GaNaK2I4 in P2/m, no. 10, neutral point defect V_I (next to 2 Ga, 3 K and 1 Na), 32-atom cell / DSH / calculated widest gap near the Fermi level 2.208 eV / calculated gap between filled and empty levels 2.034 eV / net spin moment of the cell 1 μB / largest spin moment on one atom 0.223 μB
MgBaB2O5 in C2, no. 5 / r2SCAN meta-GGA / calculated widest gap near the Fermi level 5.032 eV / calculated gap between filled and empty levels 5.032 eV
Cu2MnSiS4 in Pmn21, neutral Si-on-Cu antisite, 32-atom cell / HSE06 hybrid DFT / calculated widest gap near the Fermi level 1.764 eV / calculated gap between filled and empty levels 1.764 eV / net spin moment of the cell 19 μB / largest spin moment on one atom 4.441 μB
Ti3SeO8 in P1, no. 1 / HSE06 hybrid DFT / calculated widest gap near the Fermi level 4.021 eV / calculated gap between filled and empty levels 4.021 eV
tausonite (TiSrO3) / DD-r2SCANH / calculated widest gap near the Fermi level 3.739 eV / calculated gap between filled and empty levels 3.739 eV [experiment: band gap = 3.2 eV (298 K)]
chalcopyrite CuBS2 / SCAN+rVV10 / calculated widest gap near the Fermi level 1.956 eV / calculated gap between filled and empty levels 1.956 eV [experiment: band gap = 3.61 eV (powder, UV-Vis diffuse reflectance)]
TlSbO3 in R-3, no. 148 / r2SCAN meta-GGA / calculated widest gap near the Fermi level 2.993 eV / calculated gap between filled and empty levels 2.993 eV
CoIrV2Ge2 in Pm, no. 6, point defect Nb_V (site 2 of 8), 1 in 16 / GGA-PBEsol / calculated widest gap near the Fermi level 0.333 eV / calculated gap between filled and empty levels 0.333 eV
ZrHf3S2Se6 in P1, no. 1 / HSE06+D3(BJ) / calculated widest gap near the Fermi level 1.180 eV / calculated gap between filled and empty levels 1.180 eV
Sr3SbBr3 in Pm-3m, no. 221, point defect Bi_Sb, 1 in 4 / HSE06 hybrid DFT / calculated widest gap near the Fermi level 2.251 eV / calculated gap between filled and empty levels 2.251 eV
tetragonal SiS2 in I-42d, no. 122, point defect Cu_Si, 1 in 8 / TASK / calculated widest gap near the Fermi level 3.590 eV / calculated gap between filled and empty levels 0.000 eV
In2Zn3Ge3N8 in Pm, no. 6, point defect As_N (site 2 of 8), 1 in 16 / vdW-DF2 / calculated widest gap near the Fermi level 0.228 eV / calculated gap between filled and empty levels 0.228 eV
TiCu2Ag2S4 in I-42m, no. 121, point defect Sc_Ti, 1 in 4 / HSE06 hybrid DFT (remark: doubtful: a missing or small moment may come from starting with too little spin, or none) / calculated widest gap near the Fermi level 2.496 eV / calculated gap between filled and empty levels 0.000 eV
K4CdBr6 in R-3c, neutral Br vacancy, 44-atom cell / HSE06 hybrid DFT / calculated widest gap near the Fermi level 2.722 eV / calculated gap between filled and empty levels 1.158 eV / net spin moment of the cell 1 μB / largest spin moment on one atom 0.258 μB
FeRb3O3 in C2/m, no. 12, point defect Mg_Fe, 1 in 6 / DFT-LDA (remark: doubtful) / calculated widest gap near the Fermi level 0.790 eV
InMnBr3 in Pnma / GGA-PBEsol / calculated widest gap near the Fermi level 1.199 eV / calculated gap between filled and empty levels 1.199 eV
AlGa2N3 in Pm, no. 6 / HSE06 hybrid DFT / calculated widest gap near the Fermi level 3.696 eV / calculated gap between filled and empty levels 3.696 eV [experiment: AlGa2N3 (alloy, P63mc): band gap = 4.09 eV (film, photoluminescence peak)]
HfScLuO5 in Cmc21, no. 36, point defect N_O (site 2 of 5), 1 in 20 / HSE06 hybrid DFT / calculated widest gap near the Fermi level 3.571 eV / calculated gap between filled and empty levels 2.004 eV / net spin moment of the cell 1 μB / largest spin moment on one atom 0.684 μB
CuRb4Si2O7 in P-1, no. 2 / HSE06 hybrid DFT / calculated widest gap near the Fermi level 3.674 eV / calculated gap between filled and empty levels 3.674 eV / largest spin moment on one atom 0.688 μB
SnHgCs2Te4 in I-42m, no. 121 / HSE06 hybrid DFT / calculated widest gap near the Fermi level 1.482 eV / calculated gap between filled and empty levels 1.482 eV
cubic ZnSe, point defect Ni_Zn, 6.25% Ni / AK13 / calculated widest gap near the Fermi level 1.770 eV / calculated gap between filled and empty levels 0.000 eV [experiment: undoped ZnSe (zincblende, F-43m): band gap = 2.7 eV (298 K)]
SnCoSc2O6 in R3, no. 146 / r2SCAN+rVV10 / calculated widest gap near the Fermi level 1.741 eV / calculated gap between filled and empty levels 1.741 eV
In2AgSbTe2 in Cm, no. 8, point defect Pb_In, 1 in 12 / HSE06 hybrid DFT / calculated widest gap near the Fermi level 0.392 eV / calculated gap between filled and empty levels 0.000 eV
AuSbTe in C2/c, no. 15 / r2SCAN meta-GGA / calculated widest gap near the Fermi level 0.583 eV / calculated gap between filled and empty levels 0.583 eV